{"formula": "Zn₂HgSTe₂", "sg": "P3m1, trigonal", "xc": "DFT (PBEsol)", "density ρ [g/cm^3]": 6.341, "⟨dNN⟩ [angstrom]": 2.554, "a-axis length [angstrom]": 4.220, "lattice parameter c [angstrom]": 10.50, "average of the 4 shortest interatomic distances from the Zn site [angstrom]": 2.567}
{"formula": "NiO₂", "sg": "Fd3̄m, cubic", "xc": "DFT (PBE)", "density ρ [g/cm^3]": 4.743, "⟨dNN⟩ [angstrom]": 1.886, "a-axis length [angstrom]": 7.979, "average of the 6 shortest interatomic distances from the Ni site [angstrom]": 1.886}
{"formula": "Mg6S3SeTe2", "sg": "P3m1", "xc": "DFT (LDA)", "density ρ [g/cm^3]": 3.125, "⟨dNN⟩ [angstrom]": 2.493, "a-axis length [angstrom]": 4.182, "lattice parameter c [angstrom]": 20.22, "average of the 4 shortest interatomic distances from the Mg site [angstrom]": 2.558}
{"formula": "LaTiPt2", "sg": "Fm-3m", "xc": "DFT (PBE)", "remark": "not the ground state", "density ρ [g/cm^3]": 11.63, "⟨dNN⟩ [angstrom]": 2.991, "a-axis length [angstrom]": 6.907, "average of the 8 shortest interatomic distances from the La site [angstrom]": 2.991}
{"formula": "Na2LiFeF6", "sg": "P-3m1", "xc": "DFT (PBE)", "density ρ [g/cm^3]": 2.766, "⟨dNN⟩ [angstrom]": 2.052, "a-axis length [angstrom]": 5.560, "lattice parameter c [angstrom]": 4.996, "average of the 12 shortest interatomic distances from the Na site [angstrom]": 2.857}
{"formula": "NbVO₄", "sg": "I4₁md, tetragonal", "xc": "DFT (PBEsol)", "density ρ [g/cm^3]": 5.338, "⟨dNN⟩ [angstrom]": 1.949, "a-axis length [angstrom]": 6.625, "lattice parameter c [angstrom]": 5.892, "average of the 6 shortest interatomic distances from the Nb site [angstrom]": 1.998}
{"formula": "GaSb₃STe₂Se₃", "sg": "Cm, monoclinic", "xc": "PBE+D3(BJ)", "density ρ [g/cm^3]": 5.850, "⟨dNN⟩ [angstrom]": 2.623, "a-axis length [angstrom]": 14.53, "b-axis lattice constant [angstrom]": 3.909, "lattice parameter c [angstrom]": 9.732, "interaxial angle β in the conventional cell [°]": 99.86}
{"formula": "MoAl3", "sg": "P4/mmm", "xc": "DFT (r2SCAN)", "density ρ [g/cm^3]": 4.723, "⟨dNN⟩ [angstrom]": 2.747, "a-axis length [angstrom]": 2.747, "lattice parameter c [angstrom]": 8.242, "average of the 12 shortest interatomic distances from the Mo site [angstrom]": 2.781}
{"formula": "Y₂CdSe₄", "sg": "Fd3̄m, cubic", "case": "at a pressure of 1.5 GPa", "xc": "DFT (PBEsol)", "density ρ [g/cm^3]": 5.258, "⟨dNN⟩ [angstrom]": 2.673, "minimum pair distance r_min around Cd sites [angstrom]": 2.617}
{"formula": "SbGaAlP₃", "sg": "Imm2, orthorhombic", "xc": "DFT (PBEsol)", "density ρ [g/cm^3]": 3.730, "⟨dNN⟩ [angstrom]": 2.420, "a-axis length [angstrom]": 3.906, "b-axis lattice constant [angstrom]": 3.918, "lattice parameter c [angstrom]": 18.11, "average of the 4 shortest interatomic distances from the Sb site [angstrom]": 2.700}
{"formula": "δ-TiN", "experiment": "density = 5.4 g/cm³ (face-centred cubic, 298 K), a = 4.242 Å (fcc rocksalt, ceramic, X-ray diffraction)", "xc": "DFT (PBE)", "density ρ [g/cm^3]": 5.356, "⟨dNN⟩ [angstrom]": 2.125, "a-axis length [angstrom]": 4.249, "average of the 6 shortest interatomic distances from the N site [angstrom]": 2.125}
{"formula": "Cs₂PdBr₃Cl", "sg": "Amm2, orthorhombic", "xc": "DFT (PBEsol)", "density ρ [g/cm^3]": 3.895, "⟨dNN⟩ [angstrom]": 2.704, "a-axis length [angstrom]": 4.776, "b-axis lattice constant [angstrom]": 10.54, "lattice parameter c [angstrom]": 10.97, "average of the 8 shortest interatomic distances from the Cs site [angstrom]": 3.610}
{"formula": "La2RuAlO6", "sg": "Fm-3m", "xc": "DFT (LDA)", "density ρ [g/cm^3]": 7.538, "⟨dNN⟩ [angstrom]": 2.024, "a-axis length [angstrom]": 7.619, "average of the 6 shortest interatomic distances from the Al site [angstrom]": 1.840}
{"formula": "InBAsSb", "sg": "Pmm2, orthorhombic", "xc": "DFT (PBE)", "density ρ [g/cm^3]": 5.651, "⟨dNN⟩ [angstrom]": 2.305, "a-axis length [angstrom]": 3.379, "b-axis lattice constant [angstrom]": 4.076, "lattice parameter c [angstrom]": 6.877, "average of the 4 shortest interatomic distances from the B site [angstrom]": 2.229}
{"formula": "AlIn₃SbP₃", "sg": "R3m, rhombohedral", "xc": "DFT (PBEsol)", "density ρ [g/cm^3]": 4.659, "⟨dNN⟩ [angstrom]": 2.492, "a-axis length [angstrom]": 8.367, "lattice parameter c [angstrom]": 10.34, "average of the 4 shortest interatomic distances from the P site [angstrom]": 2.531}
{"formula": "CsAu₃O₂", "sg": "P3̄m1, trigonal", "xc": "DFT (PBEsol)", "density ρ [g/cm^3]": 8.233, "⟨dNN⟩ [angstrom]": 2.307, "a-axis length [angstrom]": 5.927, "lattice parameter c [angstrom]": 5.010, "average of the 3 shortest interatomic distances from the O site [angstrom]": 2.027}
{"formula": "α′-CoFe", "case": "-3% (001) biaxial strain", "experiment": "unstrained CoFe (wairauite, Pm-3m): density = 8.2 g/cm³", "xc": "DFT (PBEsol)", "density ρ [g/cm^3]": 8.879, "⟨dNN⟩ [angstrom]": 2.410, "distance from iron to the closest atom in its first coordination shell [angstrom]": 2.410, "d_max from Fe to its first coordination shell [angstrom]": 2.410, "strain perpendicular to the (001) plane [%]": 4.042}
{"formula": "MgHgO₂", "sg": "Pmn2₁, orthorhombic", "xc": "DFT (PBEsol)", "density ρ [g/cm^3]": 7.482, "⟨dNN⟩ [angstrom]": 2.032, "a-axis length [angstrom]": 3.388, "b-axis lattice constant [angstrom]": 6.277, "lattice parameter c [angstrom]": 5.362, "average of the 4 shortest interatomic distances from the Hg site [angstrom]": 2.270}
{"formula": "Ga₄Te₂SeS", "sg": "P3m1, trigonal", "xc": "PBE+D3(BJ)", "remark": "doubtful", "density ρ [g/cm^3]": 5.041}
{"formula": "1T-TiTe₂", "experiment": "density = 6.28 g/cm³, a = 3.763, c = 6.529 Å", "xc": "DFT (PBE)", "density ρ [g/cm^3]": 6.048, "⟨dNN⟩ [angstrom]": 2.777, "a-axis length [angstrom]": 3.764, "average of the 6 shortest interatomic distances from the Ti site [angstrom]": 2.777}
{"formula": "Li₂BiAsO₆", "sg": "P4/m, tetragonal", "xc": "DFT (r2SCAN)", "density ρ [g/cm^3]": 5.992, "⟨dNN⟩ [angstrom]": 1.966, "a-axis length [angstrom]": 5.257, "lattice parameter c [angstrom]": 3.948, "average of the 6 shortest interatomic distances from the As site [angstrom]": 1.865}
{"formula": "MgCd₂Se₃", "sg": "P3m1, trigonal", "xc": "DFT (PBE)", "density ρ [g/cm^3]": 4.662, "⟨dNN⟩ [angstrom]": 2.641, "a-axis length [angstrom]": 4.341, "lattice parameter c [angstrom]": 10.61, "average of the 4 shortest interatomic distances from the Se site [angstrom]": 2.657}
{"formula": "AlCo₂Ni", "sg": "P2₁/m, monoclinic", "xc": "DFT (PBEsol)", "density ρ [g/cm^3]": 7.628, "⟨dNN⟩ [angstrom]": 2.409, "a-axis length [angstrom]": 4.997, "b-axis lattice constant [angstrom]": 2.591, "lattice parameter c [angstrom]": 6.847, "interaxial angle β in the conventional cell [°]": 91.83}
{"formula": "MnFe2PtGe2", "sg": "P3m1", "xc": "DFT (PBEsol)", "density ρ [g/cm^3]": 10.69, "⟨dNN⟩ [angstrom]": 2.411, "a-axis length [angstrom]": 4.165, "lattice parameter c [angstrom]": 5.243, "average of the 11 shortest interatomic distances from the Pt site [angstrom]": 2.656}
{"formula": "RbF", "sg": "Pm-3m", "experiment": "RbF (rock salt, Fm-3m): density = 3.843 g/cm³ (300 K, X-ray density)", "xc": "DFT (PBE)", "density ρ [g/cm^3]": 4.210, "⟨dNN⟩ [angstrom]": 2.991, "a-axis length [angstrom]": 3.454, "minimum pair distance r_min around Rb sites [angstrom]": 2.991}
{"formula": "ZrSeTe", "sg": "P63mc", "xc": "r2SCAN+D3(BJ)", "density ρ [g/cm^3]": 5.783, "⟨dNN⟩ [angstrom]": 2.774, "a-axis length [angstrom]": 3.807, "lattice parameter c [angstrom]": 13.63, "average of the 6 shortest interatomic distances from the Zr site [angstrom]": 2.814}
{"formula": "B1 LiCl", "case": "[111] axis strained uniaxially by -1%", "experiment": "unstrained LiCl (rock salt, Fm-3m): density = 2.073 g/cm³ (295 K, X-ray density)", "xc": "DFT (r2SCAN)", "density ρ [g/cm^3]": 2.113, "strain averaged over the two transverse directions [%]": 0.208}
{"formula": "sudburyite (PdSb)", "sg": "P6₃/mmc, hexagonal", "experiment": "density = 9.37 g/cm³ (sudburyite, directly measured), a = 4.078, c = 5.593 Å (NiAs type, 298 K)", "xc": "DFT (PBE)", "density ρ [g/cm^3]": 8.969, "⟨dNN⟩ [angstrom]": 2.782, "a-axis length [angstrom]": 4.140, "lattice parameter c [angstrom]": 5.693, "average of the 8 shortest interatomic distances from the Pd site [angstrom]": 2.798}
{"formula": "Co₂Ni", "sg": "P4/nmm, tetragonal", "xc": "DFT (PBEsol)", "density ρ [g/cm^3]": 9.412, "⟨dNN⟩ [angstrom]": 2.444, "a-axis length [angstrom]": 2.448, "lattice parameter c [angstrom]": 10.39, "mean first-shell distance at the Co site [angstrom]": 2.538}
{"formula": "NbAg5Sn2", "sg": "Pmm2", "xc": "DFT (r2SCAN)", "density ρ [g/cm^3]": 9.521, "⟨dNN⟩ [angstrom]": 2.869, "a-axis length [angstrom]": 4.677, "b-axis lattice constant [angstrom]": 5.817, "lattice parameter c [angstrom]": 5.574, "average of the 12 shortest interatomic distances from the Nb site [angstrom]": 3.007}
{"formula": "AlInGa₂O₆", "sg": "R3, rhombohedral", "xc": "DFT (PBEsol)", "density ρ [g/cm^3]": 6.168, "⟨dNN⟩ [angstrom]": 1.937, "a-axis length [angstrom]": 5.078, "lattice parameter c [angstrom]": 13.64, "average of the 6 shortest interatomic distances from the Al site [angstrom]": 1.932}
{"formula": "TaTiN₂", "sg": "P6̄, hexagonal", "xc": "DFT (PBE)", "density ρ [g/cm^3]": 9.667, "⟨dNN⟩ [angstrom]": 2.069, "a-axis length [angstrom]": 5.164, "lattice parameter c [angstrom]": 5.732, "average of the 6 shortest interatomic distances from the Ti site [angstrom]": 2.137}